Within r²SCAN, Ce<sub>3</sub>ONSe<sub>2</sub> (space group C2/m) is found to have an energy of formation of -2.52 eV/atom. Within r²SCAN+U, Sr<sub>3</sub>La<sub>2</sub>CoFe<sub>4</sub>O<sub>15</sub> (space group R-3m) is found to have an energy of formation of -2.42 eV/atom. C<sub>14</sub>H<sub>11</sub>CrNO<sub>2</sub> (space group P-1) was studied in r²SCAN+rVV10, where its energy of formation equals -0.12 eV/atom. Within r²SCAN+rVV10, BaAg<sub>2</sub>SeS (space group I4cm) is found to have an energy of formation of -0.98 eV/atom. Within r²SCAN, Mg8Pd2In3 (space group Cmmm) is found to have an energy of formation of -0.27 eV/atom. Ba<sub>2</sub>YScS<sub>5</sub> (space group Cmc2<sub>1</sub>) was studied in r²SCAN+rVV10, where its energy of formation equals -2.40 eV/atom. Within r²SCAN, Ho<sub>5</sub>Ni<sub>2</sub>In<sub>4</sub> (space group Pbam) is found to have an energy of formation of -0.62 eV/atom. Within r²SCAN, MgAg2Ga2 (space group I4/mmm) is found to have an energy of formation of 0.00 eV/atom. Within r²SCAN, HfPd<sub>3</sub> (space group Pm-3m) is found to have an energy of formation of -0.86 eV/atom. In experiments on HfPd3 (P63/mmc), the formation enthalpy is -354 kJ/mol, or -0.9172 eV/atom (powder, direct synthesis calorimetry). Within r²SCAN, CaSc2Au4Zn (space group R-3m) is found to have an energy of formation of -0.70 eV/atom. Within r²SCAN, MnRh5Ir2 (space group I4/mmm) is found to have an energy of formation of -0.12 eV/atom. K2CdUS4 (space group P2/m) was studied in r²SCAN+rVV10, where its energy of formation equals -1.48 eV/atom. Within r²SCAN, CrRuRh<sub>4</sub> (space group C2/m) is found to have an energy of formation of -0.05 eV/atom. Within r²SCAN+U, Ba<sub>3</sub>ZrV<sub>2</sub>O<sub>9</sub> (space group C2) is found to have an energy of formation of -3.15 eV/atom. Sc<sub>5</sub>Al<sub>3</sub> (space group P4/mmm) was studied in r²SCAN, where its energy of formation equals -0.35 eV/atom. Within r²SCAN, Cu4O(PO4)2 (space group Pnma) is found to have an energy of formation of -1.54 eV/atom. Within r²SCAN+rVV10, Rb2TcI4Cl2 (space group C2/m) is found to have an energy of formation of -1.19 eV/atom. Within r²SCAN, WPt<sub>2</sub>Si<sub>3</sub> (space group Pmc2<sub>1</sub>) is found to have an energy of formation of -0.55 eV/atom. Tl2EuP4O12 (space group No. 82) was studied in r²SCAN, where its energy of formation equals -2.33 eV/atom. Within r²SCAN, Y<sub>6</sub>P<sub>3</sub>SeS<sub>2</sub> (space group C2/m) is found to have an energy of formation of -2.11 eV/atom. Ni<sub>2</sub>Ge<sub>3</sub> (space group Pnma) was studied in r²SCAN, where its energy of formation equals -0.12 eV/atom. Within r²SCAN+rVV10, YBr (space group R-3m) is found to have an energy of formation of -1.47 eV/atom. Na3Tl2I5 (space group R-3m) was studied in r²SCAN+rVV10, where its energy of formation equals -1.16 eV/atom. Within r²SCAN, Sc<sub>3</sub>PtN (space group Pnma) is found to have an energy of formation of -1.48 eV/atom. Within r²SCAN, Na<sub>2</sub>SeS (space group P-6m2) is found to have an energy of formation of -1.00 eV/atom. RbCeF<sub>5</sub> (space group C2/c) was studied in r²SCAN, where its energy of formation equals -3.79 eV/atom. Within r²SCAN, vanadium pentoxide (space group Fdd2) is found to have an energy of formation of -2.43 eV/atom. Experiment gives V2O5 (Pmmn) a formation enthalpy of -373 kcal/mol (298 K). Within r²SCAN, SrMgGaSn<sub>2</sub> (space group I-4m2) is found to have an energy of formation of -0.38 eV/atom. Tc<sub>2</sub>O<sub>3</sub>Br<sub>4</sub> (space group C2/m) was studied in r²SCAN+rVV10, where its energy of formation equals -1.00 eV/atom. Within r²SCAN+rVV10, C<sub>13</sub>SbN<sub>2</sub>H<sub>11</sub>Br<sub>2</sub> (space group Cm) is found to have an energy of formation of -0.08 eV/atom. Within r²SCAN, marcasite ruthenium diphosphide is found to have an energy of formation of -0.69 eV/atom. Within r²SCAN+rVV10, K<sub>2</sub>AgPS<sub>4</sub> (space group P-1) is found to have an energy of formation of -0.89 eV/atom.